Calculated properties

1. LaRhP (P6₃/mmc, No. 194): PBEsol, Reuss's bound at 300 K PBEsol Reuss bulk modulus KR at 300 K 117.4 GPa
2. KNa (P6₃/mmc, No. 194): r2SCAN formation energy with respect to competing phases 17 meV/atom, DOS at the Fermi level 0.61 per eV per atom
3. Tl₂SeBr₄Cl₂ (I4/mmm, No. 139): r2SCAN+rVV10 cell volume per atom 28.8 Å³/atom
4. BaAg2Se2 (Pnma): r2SCAN+rVV10 density 6.67 g cm⁻³, formation energy with respect to competing phases -10 meV/atom, cohesive energy 3.84 eV atom⁻¹
5. FeSc2Te2 (I-42d), no spin: r2SCAN formation energy -0.78 eV atom⁻¹
6. GaAlSiO₄ (Pna2₁, No. 33): r2SCAN with independent particles and HSE06's gap, where absorption reaches 1 per μm (remark: by direct transitions alone, 0.26 eV above the indirect gap) E(α = 1 μm⁻¹) 4.05 eV
7. YGaSi (P-6m2, No. 187): r2SCAN+rVV10 density 5.33 g cm⁻³, formation energy with respect to competing phases 27 meV/atom, cohesive energy 4.79 eV atom⁻¹, DOS at the Fermi level 0.17 per eV per atom
8. Nb₄Fe₄Si₇ (I4/mmm, No. 139): r2SCAN maximum local magnetic moment 1.62 μ_B, magnetization 0.00 T, magnitude of the spin polarisation P at the Fermi energy 0.0 %, energy advantage of parallel spin alignment over the best alternative arrangement -23 meV per magnetic atom
9. KTa(BO₃)₂ (R-3, No. 148): r2SCAN density 4.47 g cm⁻³, formation energy with respect to competing phases 10 meV/atom, cohesive energy 6.59 eV atom⁻¹
10. LiHCO2·H2O (Amm2): HSE06 calculated smallest direct gap 6.66 eV
11. PaWBeB (P2₁2₁2₁, No. 19): r2SCAN density 12.90 g cm⁻³, formation energy with respect to competing phases 219 meV/atom, cohesive energy 6.24 eV atom⁻¹, DOS at the Fermi level 0.68 per eV per atom
12. AgTaO3 (P4/mbm): r2SCAN cell volume per atom 12.2 Å³/atom; vs experiment: AgTaO3 (R3c): volume = 12.10 Å³/atom (diffraction)